| Formula | Symmetry | Case | Theory | Remark | Result | expt. |
|---|---|---|---|---|---|---|
| HfNbCN | I41md | - | r²SCAN | - | ρph(300 K) in the ab plane 28.89 uOhm cm; c-axis ρe-ph at 300 K 157.8 uOhm cm; EPC constant λ 1.070; electron mean free path λ (300 K) 2.737 nm | - |
| In4SiGe3P4 | Cm | - | GGA-PBEsol | doubtful: the gap is so narrow that the bands may be inverted | directionally averaged hole effective mass (harmonic mean) 0.075 m0 | - |
| θ-Al2O3 | C2/m | at 3 GPa | PET-OMAD-S (machine-learned potential) | - | average κL at 300 K 38.36 W m⁻¹ K⁻¹; average κL at 300 K (isotopically pure) 38.44 W m⁻¹ K⁻¹ | Al2O3 (hexagonal, R-3c) at ambient pressure: thermal conductivity 30 W/(m K) |
| TiCuSiP | P4/nmm | on the lattice of ZrCuSiP | r²SCAN+rVV10 | - | calculated bandgap energy 0.00 eV | - |
| Nb2MoAu | P4/mmm | - | r²SCAN | - | DOS near EF (about ±0.2 eV) 0.839 states/eV per atom; mean magnitude of the group velocity on the Fermi surface 3.789 10⁵ m/s; orientationally averaged unscreened plasma frequency 5.047 eV; intraband plasma frequency ωp (E ∥ ab) 4.929 eV; ħω_p,c 5.276 eV; ρ0λ averaged over transport directions 9.045 10⁻¹⁶ Ω m² | - |
| TlCu2NbS4 | Ama2 | - | r²SCAN | doubtful | directionally averaged hole effective mass (harmonic mean) 1.204 m0 | - |
| BaRuTe | P-6m2 | - | N12 | - | calculated bandgap energy 0.00 eV | - |
| CaRh2TlSi | I4mm | at 5 GPa | r²SCAN | - | lowest zone-centre optic mode frequency (negative when imaginary) 106.8 cm-1 | - |
| orthorhombic KCN | Pmmn | - | HSE | - | cell volume per atom 23.1 Å3/atom | - |
| Mn2OSe | P3m1 | under an applied pressure of 1 GPa | r²SCAN | doubtful | lowest zone-centre optic mode frequency (negative when imaginary) 53.60 cm-1 | - |
| Ba2AlTaO6 | Fm-3m | +0.5% uniaxial strain parallel to [001] | PET-OMAD-S+D3(BJ) (machine-learned potential) | - | average κL at 300 K 9.604 W m⁻¹ K⁻¹; lattice thermal conductivity perpendicular to the c axis at 300 K 9.756 W m⁻¹ K⁻¹; lattice thermal conductivity in the c direction at 300 K 9.300 W m⁻¹ K⁻¹; average κL at 300 K (isotopically pure) 9.648 W m⁻¹ K⁻¹ | - |
| Ni2In-type SrF2 | P63/mmc | - | PET-OMat-S (machine-learned potential) | - | relative energy (fluorite-type polymorph taken as zero) 167.5 meV per atom | - |
| Mg2SnGeAs4 | I-4 | - | PET-MAD-S 1.6 (machine-learned potential) | - | c44 35.22 GPa; maximum zone-centre vibrational frequency of the computational cell 297.3 cm-1; isotropic Poisson ratio (VRH) 0.298; isotropic aggregate VP 4.528 km/s; polycrystalline shear wave velocity 2.427 km/s; θD from elastic constants 271.4 K | - |
| stannite CuZn2InS4 | I-42m | +0.8% uniaxial strain parallel to [110] | HSE | - | unit cell dimension a 5.508 Å; unit-cell parameter c 10.97 Å; mass density 4.365 g cm⁻³; mean distance to the closest neighbouring atom 2.360 Å; shortest bond length from In to its first coordination sphere 2.469 Å; maximum distance from In to its first-shell neighbors 2.471 Å | - |
| HgGa2S2Se2 | C2 | +1.5% shear strain between [100] and [010] | r²SCAN | - | mean distance to the closest neighbouring atom 2.368 Å; shortest bond length from Se to its first coordination sphere 2.408 Å; maximum distance from Se to its first-shell neighbors 2.659 Å | - |
| Sc6NiRu2Ir3 | C2/m | - | CHGNet 0.3.0 (machine-learned potential) | - | cell volume per atom 16.6 Å3/atom | - |
| BaZn2P2 | Fmmm | - | HSEsol | - | cell volume per atom 19.9 Å3/atom | BaZn2P2 (I4/mmm): volume 21.37 Å³/atom (diffraction) |
| AlIn4P4Sb | P1 | - | rev-vdW-DF2 | - | electron effective mass m* 0.05 m0 | - |
| Li2PtO3 | C2/m | under an applied pressure of 5 GPa | TASK | - | calculated bandgap energy 2.70 eV | Li2PtO3 (C2/m) at ambient pressure: band gap 2.3 eV (UV-visible reflectance) |
| Ba4Hf3O10 | I4/mmm | under +2.25% shear between [100] and [001] | PET-OMat-S (machine-learned potential) | - | strain energy Es 1.598 meV per atom; τ 1.461 GPa | - |
| InGaAsSb | P-4m2 | - | mTASK | - | calculated bandgap energy 0.30 eV | - |
| WO2 | Fm-3m | -0.5% equibiaxial strain in (001) | PET-MAD-S 1.6 (machine-learned potential) | - | cell volume per atom 9.6 Å3/atom | unstrained WO2 (P21/c): volume 11.09 Å³/atom (diffraction) |
| W2S | P4/nmm | with the lattice vectors of Nb2S | optB88-vdW | - | calculated bandgap energy 0.00 eV | - |
| CdCo2P2 | I4/mmm | - | MACE-MPA-0 (machine-learned potential) | - | cell volume per atom 13.5 Å3/atom | - |
| Ti3MoNi2 | P4/mmm | - | PET-OMat-S (machine-learned potential) | without LO-TO splitting | top zone-centre optical mode 287 cm-1 | - |
| YPb2 | Cmcm | - | LDA | without LO-TO splitting | top zone-centre optical mode 161 cm-1 | - |
| Cu2Si | P-62m | - | LDA | - | E_f -0.03 eV atom⁻¹ | - |
| cubic TaC | - | -0.5% equibiaxial strain in (110) | MS-PBEl | - | DOS near EF (about ±0.2 eV) 0.300 states/eV per atom; mean magnitude of the group velocity on the Fermi surface 9.874 10⁵ m/s; strain energy Es 1.124 meV per atom; average in-plane normal stress (+ tensile, − compressive) -3.292 GPa | - |
| BeZnGe2N4 | I-4 | - | M06-SX | - | calculated bandgap energy 4.34 eV | - |
| Mg4Te3Se | Pm-3m | - | GW (G₀W₀@r²SCAN) | - | calculated bandgap energy 1.53 eV | - |
| Ba3SiO | Imma | under an applied pressure of 3 GPa | BEEF-vdW | doubtful: the gap is so narrow that the bands may be crossed or inverted | calculated minimum vertical band gap 0.053 eV | - |
| Ta3N5 | Cmcm | - | PET-OMAD-S (machine-learned potential) | - | average κL at 300 K 12.07 W m⁻¹ K⁻¹; average κL at 300 K (isotopically pure) 12.07 W m⁻¹ K⁻¹ | - |